At the r2SCAN level, ZrSi2C3 in Pmm2 shows a lattice parameter along the a axis of 3.224 Å, a lattice constant b of 9.814 Å and a cell length c of 4.645 Å.
At the HSE06 level, a Mo-for-Te substitution in α-tellurium dioxide (12.5% Mo doping) (remark: doubtful: differences from other cells or methods may come from unequal k-meshes, smearings or other settings) shows a largest local spin magnetic moment μ_spin of 1.220 μ_B.
According to PBEsol, a neutral As-site vacancy (site 6 of 6) in ordered Ga0.375Al0.625As in Cm (periodic cell with 32 atoms) (remark: doubtful: the moment doesn't fit the electron count, so bands are partly filled on this k-mesh) has a total spin moment m_s of the cell of 0.554 μ_B and a largest local spin magnetic moment μ_spin of 0.040 μ_B.
At the r2SCAN level, a Cd-for-Ga substitution (site 1 of 3) in ordered Sc0.25In0.375Ga0.375N in P3m1 (1 in every 12 substituted) shows a substitution energy of 3.06 eV.
At the HISS level, the (001) surface plane of Ca2CdO3 in Immm (10.0-Å-thick slab) shows a theoretical minimum direct band gap of 3.189 eV.
According to PBEsol, the (110) surface plane of Ti2CoCu in P4mm (4.3-Å-thick slab) has a work function Φ of 4.28 eV.
At the HSE12 level, a (10-10) film of Y6MnSn2 (about 14 Å thick (on the ordered crystal's own axes), with Pb for the outermost Sn) shows a work function Φ of 3.12 eV.
At the PBEsol level, the (110) surface plane of TiIrCoSi in F-43m (6.3-Å-thick slab) (remark: not the ground state) shows a DOS near E_F (about ±0.2 eV) of 0.610 states/eV per atom, an electron spin polarization in an energy window around E_F of 0.74 % and a largest local spin magnetic moment μ_spin of 0.493 μ_B.
According to HSE06+D3, a two-dimensional structure of YFBr2 in P6_3/mmc (2 monolayers) has a theoretical E_gap of 5.20 eV.
According to PBEsol, the (110) surface of RuPt in P4/mmm (11.4 Å film) has a work function Φ of 5.38 eV.
At the PBEsol level, a neutral Si-site vacancy (5-fold site) in MgNiSi3 in I4mm (25-atom supercell, referenced to the pure elements) shows an energy of formation of 1.40 eV.
At the PBEsol level, a Hf-for-Au substitution in B11 TiAu in P4/nmm (1 in every 16 substituted) shows a DOS near E_F (about ±0.4 eV) of 0.729 states/eV per atom.
At the LDA level, Ni3Co4Al in P4/mmm shows a magnetic moment per atom of 0.91 μB per atom.
At the r2SCAN level, a neutral Si-site vacancy (site 5 of 6) in GeSi5 in R3 (periodic cell with 48 atoms) (remark: doubtful) shows a total spin moment m_s of the cell of 0.248 μ_B and a largest local spin magnetic moment μ_spin of 0.017 μ_B.
According to TM, In2Ge2O7 in Fd-3m has a mean atomic volume of 10.7 Å³ per atom. When In2Ge2O7 (C2/m) is measured, the volume is 12.54 Å³/atom (diffraction).
According to optB88-vdW, the (110) surface of Ba2MgSO6 in Fm-3m (8.2 Å film) has an EA of 3.63 eV.
At the r2SCAN level, the (11-20) surface plane of BaSr2Mg2In2 in R-3m (10.4-Å-thick slab) shows an average nearest-neighbor distance of 3.169 Å, a separation of the film's two opposite outermost atomic planes of 8.401 Å and a minimum distance between any two atoms of 2.888 Å.
At the PBEsol level, the (10-10) surface of Na3Ba3As2Bi in P-62m (14.2 Å film) shows an E_surf of 0.54 J m⁻².
At the HSE06 level, a (110) film of PtAg3Zn4 (about 8 Å thick, with In for the outermost Ag) shows a work function Φ of 4.29 eV.
At the PBEsol level, the (110) surface plane of MoRh4 in I4/m (12.8-Å-thick slab) shows a work function Φ of 4.63 eV.
At the r2SCAN level, MnIr2Al3 in P4/mmm shows a DOS near E_F (about ±0.4 eV) of 0.301 states/eV per atom, an electron spin polarization in an energy window around E_F of -19.25 % and a largest local spin magnetic moment μ_spin of 3.026 μ_B.
According to r2SCAN, a Ti-for-Cr substitution in CrGaAl2 in I4/mmm (1 in every 8 substituted) has a lattice parameter along the a axis of 3.788 Å, a cell length c of 8.219 Å, a mean dopant-site bond length (CN = 12) of 2.776 Å and a change in cell volume per atom of 0.780 %.
According to r2SCAN+D3(BJ)-ATM, Na substituting for Sb in Cu3SbSe4 in I-42m (1 in 4) has a DOS near E_F (about ±0.4 eV) of 0.502 states/eV per atom.
At the r2SCAN+D3(BJ) level, a neutral Se-site vacancy (site 1 of 5) in ordered In0.5Ga0.5S0.375Se0.625 in P3m1 (48-atom supercell, referenced to the pure elements) shows an energy of formation of 2.00 eV.